Compound; Space group; Case; Theory; Remark; Result; observed
Pt₃TeSe₅; R3; -; r²SCAN+D3(BJ); -; mean atomic volume 21.5 Å^3/atom; -
CuCr5Se8; F-43m; -; LAK; -; "near-Fermi-level density of states (DOS, window half-width ≈ 0.4 eV) 0.267 states/eV per atom; spin polarization ratio near the Fermi energy 91.05 %; largest on-site spin moment 3.565 μ_B"; -
Ni₅Cu; P6̄m2; biaxially strained by -0.75% in the (0001) plane; SevenNet-l3i5 (machine-learned potential); -; mean atomic volume 10.8 Å^3/atom; -
Pb₂SnHgS₄; P2/m; -; r2SCAN meta-GGA; -; "crystal density 7.263 g/cm3; average distance from each atom to its closest neighbor 2.868 Å; unit-cell edge length a 7.133 Å; cell parameter along the b axis 4.110 Å; unit cell dimension c 7.159 Å; ∠(a, c) of the conventional cell 110.1 degrees"; -
Sr2HgPAs; Cmc21; -; DFT (PBEsol); without LO-TO splitting; top zone-centre optical mode 250 cm^-1; -
Ta8Co; I4/mmm; -1% biaxial strain in the (001) plane; r2SCAN meta-GGA; -; mean atomic volume 17.0 Å^3/atom; -
In8Ge3; C2/m; -; PET-OMAD-S (machine-learned potential); "doubtful: it relaxed to a cell whose proportions differ from the given one's by over 8%; without LO-TO splitting"; top zone-centre optical mode 122 cm^-1; -
Ta2VPd9; P4/mmm; -; DFT (PBEsol); -; net magnetization 0.26 Bohr magnetons per atom; -
C₁₀H₁₄O₄Pt; P1̄; biaxially strained by -1% in the (001) plane; r²SCAN+rVV10; -; mean atomic volume 8.9 Å^3/atom; unstrained C10H14O4Pt (P-1): volume = 9.54 Å³/atom (200 K, diffraction)
TiNbCu₄Al₂; P4/mmm; biaxially strained by -1% in the (001) plane; DFT (PBEsol); -; mean atomic volume 13.4 Å^3/atom; -
SrTa₂O₆; C2/m; biaxially strained by +0.5% in the (100) plane; PBE0; -; calculated direct gap E_g,dir 6.482 eV; unstrained SrTa2O6 (orthorhombic, Pnma): band gap = 4.4 eV
Ga₃Al₅N₇Sb; P3m1; -; HSE06 hybrid DFT; -; near-Fermi-level density of states (DOS, window half-width ≈ 0.4 eV) 0.048 states/eV per atom; -
Mn₃Ni; I4/mmm; -; PET-OMat-S (machine-learned potential); -; "G_H 85.72 GPa; VRH Young's modulus 210.6 GPa; C11 189.8 GPa; C12 96.96 GPa; C13 101.5 GPa; C33 182.2 GPa"; -
Ti₃Ru; Fm3̄m; at p = 10 GPa; DFT (PBEsol); -; mean atomic volume 14.2 Å^3/atom; -
GaAlB₂As₄; Imm2; -; r2SCAN meta-GGA; -; mean atomic volume 18.3 Å^3/atom; -
HfTiGe; P4/nmm; biaxially strained by +1% in the (110) plane; PET-OMAD-S (machine-learned potential); -; "ΔE vs. the undeformed cell 3.019 meV per atom; ⟨σ_∥⟩ (tension positive) 2.772 GPa"; -
Rh₄CoAl₅; P4/mmm; -; HSE06 hybrid DFT; -; incompressibility 198 GPa; -
Na5CuO2Te; P4/mmm; -; HSE06 hybrid DFT; -; calculated band gap E_g 2.65 eV; -
Ru₂CoAgAl₆; Amm2; -; BEEF-vdW; doubtful: it includes the strain energy of another functional's geometry; ΔH_f -0.42 eV per atom; -
Cd2HgS2Te; Cm; -; PET-OMat-S (machine-learned potential); -; incompressibility 44 GPa; -
Rb3N; Pm-3m; -; DFT (PBEsol); -; incompressibility 9 GPa; -
CaMnSb₂; P4/nmm; biaxially strained by -1.5% in the (001) plane; HSE06 hybrid DFT; -; largest on-site spin moment 4.269 μ_B; -
InAl₅P₂As₄; Cm; -; mBJ; -; direction-averaged hole mass m_h (harmonic mean) 0.352 m0; -
ZrPtS4; I41md; -; r2SCAN meta-GGA; -; ΔH_f -0.83 eV per atom; -